Simulation summary

Q: What does DFT (r2SCAN) give for monoclinic Hf5Pt3Si8 (space group Pm, No. 6)?
A: The avg. 1NN shell distance (Hf site) is 2.959 Å.

Task: estimate the hybrid DFT (HSE06) result for ZrSi2O6 (space group C222) (at 12 GPa).
Answer: computed band gap 5.95 eV

Task: estimate the MACE-MPA-0 (machine-learned potential) result for tetragonal Ba3HfSnO7 (space group I4mm, No. 107).
Answer: elastic constant C44 53.16 GPa, ν_VRH 0.270, longitudinal acoustic velocity (polycrystalline average) 5.363 km/s, polycrystalline transverse sound velocity 3.010 km/s and Debye characteristic temperature from elastic data 394.9 K

Q: What does DFT-PBE give for ReTiMo2Te8 (space group Pmm2)?
A: The net spin moment is 0.01 μB/atom.

Task: estimate the DFT-PBEsol result for rhombohedral ordered Sn1.5Ge1.5N4 (space group R3, No. 146) (remark: doubtful).
Answer: hole conductivity effective mass (directional harmonic mean) 1.785 m0

Task: estimate the DFT (LDA) result for Cd2ZnF6 (space group Immm) (at 3 GPa).
Answer: conduction-band effective mass 0.37 m0

Task: estimate the r2SCAN+rVV10 result for trigonal PbSiGe2 (space group P3m1, No. 156) (uniaxial strain ε = -0.75% along [0001]).
Answer: electronic density of states near the Fermi level (within about 0.2 eV) 0.097 states/eV per atom

Q: What does hybrid DFT (HSE06) give for a sheet of In2SeS (+1.2% biaxial strain in its plane)?
A: The computed minimum direct energy gap is 2.573 eV.

Q: What does DFT-PBE give for tetragonal B2NP (space group P-4m2, No. 115)?
A: The hole conductivity effective mass (directional harmonic mean) is 0.277 m0, the Hill-averaged shear modulus GH is 210.6 GPa, the aggregate Young's modulus Y (VRH) is 479.4 GPa, the elastic constant C11 is 497.1 GPa and the elastic constant C12 is 36.30 GPa.

Q: What does DFT (LDA) give for rhombohedral ordered AlTe0.5Se0.5 (space group R3m, No. 160) (remark: doubtful)?
A: The conduction-band effective mass is 0.37 m0.

Q: What does DFT-PBEsol give for orthorhombic CuAlNBr (space group I212121, No. 24)?
A: The computed minimum direct energy gap is 0.837 eV.

Task: estimate the PBEsol0 result for tetragonal perovskite PbTiO3 (uniaxial strain ε = +1.5% along [110]).
Answer: computed band gap 3.88 eV

Task: estimate the PBE+D3(BJ) result for monoclinic TiPt3SSe7 (space group Pm, No. 6) (under 4 GPa pressure) (remark: doubtful).
Answer: electronic density of states near the Fermi level (within about 0.4 eV) 0.266 states/eV per atom

Q: What does PBE0@PBE give for cubic SrSnO3 (space group Pm-3m, No. 221) (uniaxial strain ε = -1% along [111])?
A: The computed band gap is 3.41 eV.
In the lab, unstrained SrSnO3 (Pnma) shows a band gap of 4.0 eV (approximate value).

Q: What does DFT-PBEsol give for α-GaN (remark: without LO-TO splitting)?
A: The highest optical phonon frequency at Γ is 677 cm^-1.
As measured, GaN (P63mc) has a highest zone-centre phonon of 692 cm⁻¹ (300 K, inelastic x-ray scattering).

Task: estimate the rev-vdW-DF2 result for orthorhombic HfTiN (space group Cmmm, No. 65) (+2.4% strain along the [010] axis, no transverse cell relaxation).
Answer: electronic density of states near the Fermi level (within about 0.2 eV) 0.472 states/eV per atom

Task: estimate the DFT-PBE result for Ga2AsBi (space group P3m1) (+2% uniaxial strain along [1-100], other dimensions held).
Answer: ΔE vs. the undeformed cell 2.505 meV/atom and axial stress under uniaxial loading (tensile positive) 1.474 GPa

Q: What does PW91 give for rhombohedral Li16Sb2N8O (space group R-3, No. 148)?
A: The conduction-band effective mass is 0.43 m0.

Q: What does PET-MAD-S 1.6+D3(BJ) (machine-learned potential) give for trigonal GaAl2As3 (space group P3m1, No. 156) (ε_biax = -1.2% in the (0001) plane)?
A: The lowest ω_opt(Γ) (< 0 if imaginary) is 61.85 cm^-1.

Q: What does DFT (LDA) give for a freestanding sheet of ordered WS1.5Se0.5?
A: The conduction-band effective mass is 0.29 m0.

Q: What does DFT-PBEsol give for tetragonal Sr2MgReS6 (space group I4/m, No. 87)?
A: The electronic density of states near the Fermi level (within about 0.2 eV) is 0.507 states/eV per atom, the electron spin polarization in an energy window around EF is 8.94 %, the highest spin moment of any atom is 0.113 μ_B and the energy relative to the Fm-3m phase is -82.46 meV/atom.

Q: What does SevenNet-0 (machine-learned potential) give for monoclinic InGaAlP3 (space group Cm, No. 8) (uniaxial strain ε = -1.5% along [010])?
A: The ΔE vs. the undeformed cell is 1.329 meV/atom and the axial stress under uniaxial loading (tensile positive) is -1.258 GPa.

Q: What does PET-MAD-S 1.6 (machine-learned potential) give for tetragonal Ti2Fe4SnC (space group P4/mmm, No. 123)?
A: The volume is 11.7 Å3/atom.

Q: What does PBE+U give for cubic GdAl12Pb16 (space group I-43m, No. 217)?
A: The formation enthalpy is 0.12 eV atom⁻¹.

Q: What does hybrid DFT (HSE06) give for rhombohedral ordered Sn0.5Ge0.5Se (space group R-3m, No. 166) (ε_biax = -2.4% in the (0001) plane)?
A: The computed band gap is 0.00 eV.

Q: What does DFT (LDA) give for orthorhombic ordered Mo0.75W0.25Se2 (space group Imm2, No. 44) (remark: doubtful: it includes the strain energy of another functional's geometry)?
A: The formation enthalpy is -0.66 eV atom⁻¹.

Q: What does LDA (VWN) give for hexagonal ordered ZnSe0.5Te0.5 (space group P-6m2, No. 187)?
A: The electronic density of states near the Fermi level (within about 0.2 eV) is 0.245 states/eV per atom and the average Fermi velocity is 5.164 10⁵ m/s.

Task: estimate the DFT-PBE result for tetragonal Mo6PtAl (space group P-4m2, No. 115) (uniaxial strain ε = +1.5% along [100]).
Answer: electronic density of states near the Fermi level (within about 0.4 eV) 0.748 states/eV per atom

Q: What does PET-OMat-S (machine-learned potential) give for tetragonal Sr2MnOsO6 (space group P4/mmm, No. 123)?
A: The Hill-averaged shear modulus GH is 56.04 GPa, the aggregate Young's modulus Y (VRH) is 146.7 GPa, the elastic constant C11 is 214.5 GPa, the elastic constant C12 is 84.37 GPa, the elastic constant C13 is 77.07 GPa and the elastic constant C33 is 245.8 GPa.

Q: What does non-SCC DFTB (tight binding) give for alpha-quartz SiO2?
A: The volume is 12.3 Å3/atom.
In the lab, it shows a volume of 12.56 Å³/atom (diffraction).

Q: What does DFT-PBEsol give for rhombohedral Mg2TiSiO6 (space group R3, No. 146) (ε_biax = +1.6% in the (10-10) plane)?
A: The computed minimum direct energy gap is 3.423 eV.

Task: estimate the DFT-PBEsol result for orthorhombic NbWO5 (space group Amm2, No. 38) (ε_biax = +1.2% in the (001) plane).
Answer: electronic density of states near the Fermi level (within about 0.2 eV) 0.442 states/eV per atom, ΔE vs. the undeformed cell 5.421 meV/atom and average in-plane normal stress (+ tensile, − compressive) 5.767 GPa